Computed values

We ran PBE+D3(BJ) on a sheet of Sb4SSeTe4 (C2/m) (1 layer) and found that its ionization potential is 4.89 eV.
When the (010) surface plane of Al<sub>2</sub>AsP (Pmc2<sub>1</sub>, no. 26) (film thickness 20.4 Å) is calculated with DFT-PBE, the ionization potential is 5.35 eV.
When the (110) surface plane of rock-salt yttrium(III) nitride (Fm-3m, no. 225) (film thickness 3.4 Å) is calculated with DFT (LDA), the ionization potential is 3.02 eV.
When the (010) surface plane of CSi<sub>2</sub>N<sub>4</sub> (P2<sub>1</sub>/m, no. 11) (film thickness 4.1 Å) is calculated with HSE06@PBE, the ionization potential is 6.42 eV.
When the (10-10) surface plane of 4H-zinc(II) sulfide (P6<sub>3</sub>mc, no. 186) (film thickness 16.7 Å) is calculated with HSEsol, the ionization potential is 6.53 eV. As measured, ZnS (phase not stated) has an ionisation energy of 7.5 eV.
When a 2D sheet of rhombohedral tungsten(IV) sulfide (layer count 2) is calculated with PBE+D3(BJ) (remark: doubtful), the ionization potential is 5.28 eV. Measurements on WS2 (R3m) find an ionisation energy of 5.74 eV (film, 1 layer).
When a sheet of BiSbTe3 is calculated with DFT (r2SCAN), the ionization potential is 5.39 eV.
When the (001) surface plane of NaCl-type silver monochloride (film thickness 13.6 Å) is calculated with WC, the ionization potential is 5.32 eV. As measured, AgCl (Fm-3m) has an ionisation energy of 6 eV (photoemission threshold).
We ran PBEsol+D3(BJ) on the (111) surface plane of cesium hexaiodostannate(IV) double perovskite (film thickness 13.3 Å) and found that its ionization potential is 5.62 eV. In experiments on Cs2SnI6 (Fm-3m), the ionisation energy is 5.92 eV (approximate value, X-ray photoelectron spectroscopy).
When the (11-20) surface plane of BeZn<sub>2</sub>S<sub>3</sub> (P3m1, no. 156) (film thickness 5.5 Å) is calculated with DFT (r2SCAN), the ionization potential is 6.45 eV.
When a sheet of HfTiS4 (P2/m) (2 layers) is calculated with DFT-PBE, the ionization potential is 6.01 eV.
When a sheet of As2S3 is calculated with DFT-PBE, the ionization potential is 5.59 eV.
We ran HSE06@PBE on the (001) surface plane of monoclinic hafnium dioxide (film thickness 7.8 Å) and found that its ionization potential is 8.46 eV.
We ran DFT-PBE on a 2D sheet of stannic selenide and found that its ionization potential is 6.04 eV.
We ran HSE06@PBE on the (110) surface plane of NaAlAsI (Fmmm, no. 69) (film thickness 11.7 Å) and found that its ionization potential is 4.68 eV.
When a sheet of In2S3 (R-3m) (2 layers) is calculated with hybrid DFT (HSE06), the ionization potential is 7.37 eV.
We ran DFT-PBEsol on the (11-20) surface plane of aluminium monoxycarbide (P-6m2, no. 187) (film thickness 8.7 Å) and found that its ionization potential is 5.17 eV.
We ran DFT-PBEsol on the (100) surface of Cd2HgF6 (Immm) (7.7 Å film) and found that its ionization potential is 7.40 eV.
We ran DFT (r2SCAN) on a 2D sheet of magnesium dibromide and found that its ionization potential is 7.13 eV.
We ran DFT-PBEsol on the (100) surface plane of Sn<sub>2</sub>SSe (Pmn2<sub>1</sub>, no. 31) (film thickness 4.1 Å) and found that its ionization potential is 4.86 eV.
We ran HSE06@PBE on a 2D sheet of bismuth trisulfide and found that its ionization potential is 6.31 eV.
When the (11-20) surface plane of CdHg<sub>2</sub>Se<sub>3</sub> (P3m1, no. 156) (film thickness 8.7 Å) is calculated with DFT-PBEsol, the ionization potential is 5.42 eV.
We ran DFT (r2SCAN) on a slab model of the (11-20) surface of AlBN<sub>2</sub> (with a thickness of about 7 Å, orientation given in the ordered crystal's own axes) and found that its ionization potential is 5.12 eV.
When the (11-20) surface plane of Al<sub>2</sub>GaP<sub>2</sub>As (P3m1, no. 156) (film thickness 5.9 Å) is calculated with PBE0@PBE, the ionization potential is 6.28 eV.